DFT results

Q: What does DFT-PBE give for a freestanding sheet of Sb2Se3?
A: The a-axis length is 4.037 angstrom, the cell length b is 10.47 angstrom, the avg. NN distance rNN is 2.699 angstrom and the height difference Δz between the highest and lowest atoms is 5.885 angstrom.

Q: What does DFT (LDA) give for Ba2ZrTiO6 (Fm-3m) (remark: doubtful)?
A: The hole effective mass (harmonic mean over directions) is 1.159 m₀.

Task: estimate the WC result for cubic SrTiO3 (Pm-3m).
Answer: calculated VBM–CBM gap 1.9 eV
Experimentally, it has a band gap of 3.2 eV (powder, photoelectrochemical photocurrent spectrum).

Q: What does CHGNet 0.3.0 (machine-learned potential) give for TaRuO4 (Cmmm)?
A: The modulus of rigidity (Hill average) is 38.11 GPa, the Young's modulus E in the Hill approximation is 107.0 GPa, the Poisson's ratio (Hill) is 0.404, the polycrystalline longitudinal sound velocity is 5.347 km s⁻¹, the vt (polycrystal) is 2.148 km s⁻¹ and the elastic Debye temperature θD is 320.0 K.

Task: estimate the PET-MAD-S 1.6+D3(BJ) (machine-learned potential) result for Sb2STe2 (R3m) (remark: without LO-TO splitting).
Answer: top zone-centre optical mode 234 cm^-1

Q: What does PET-MAD-S 1.6 (machine-learned potential) give for Ti5C2N3 (I4/mmm) ((110) biaxial strain, ε = +0.5%)?
A: The E(ε) − E(0) is 0.900 meV atom⁻¹ and the average in-plane stress (tensile positive) is 2.926 GPa.

Task: estimate the MACE-MPA-0 (machine-learned potential) result for Cd5S4Se (R3m) (at 6 GPa).
Answer: mean atomic volume 25 Å^3/atom

Task: estimate the DFT-PBEsol result for wurtzite GaP.
Answer: mean atomic volume 20 Å^3/atom
Experimentally, GaP (F-43m) has a volume of 20.24 Å³/atom (diffraction).

Task: estimate the DFT (LDA) result for HgSiF6 (P4/mmm).
Answer: density of states within about 0.2 eV of the Fermi energy 0.084 states/eV per atom

Task: estimate the WC result for CaZnF4 (P4/mmm).
Answer: calculated VBM–CBM gap 4.0 eV

Task: estimate the MACE-MPA-0 (machine-learned potential) result for SnGe2Si3N8 (Pm).
Answer: enthalpy of formation -0.5 eV atom⁻¹

Q: What does Stillinger-Weber (force field) give for Zn2SSe (P-4m2) ((001) plane strained biaxially by +2.25%, remaining dimensions unchanged)?
A: The E(ε) − E(0) is 11.52 meV atom⁻¹ and the average in-plane stress (tensile positive) is 3.678 GPa.

Q: What does DFT-PBE give for Mg2SSe (P-4m2)?
A: The enthalpy of formation is -1.4 eV atom⁻¹.

Task: estimate the PET-OMat-S (machine-learned potential) result for NiTeSe (P3m1) (+2% strain along the [0001] axis, no transverse cell relaxation).
Answer: E(ε) − E(0) 1.589 meV atom⁻¹ and axial stress under uniaxial loading (tensile positive) 1.179 GPa

Task: estimate the MACE-MPA-0 (machine-learned potential) result for GaBNAs (P3m1) (remark: without LO-TO splitting).
Answer: top zone-centre optical mode 591 cm^-1

Task: estimate the vdW-DF-cx result for SrCa2MgGe2 (Pmn2_1) (remark: doubtful: the gap is so narrow that the bands may be crossed or inverted).
Answer: calculated min. direct gap 0.107 eV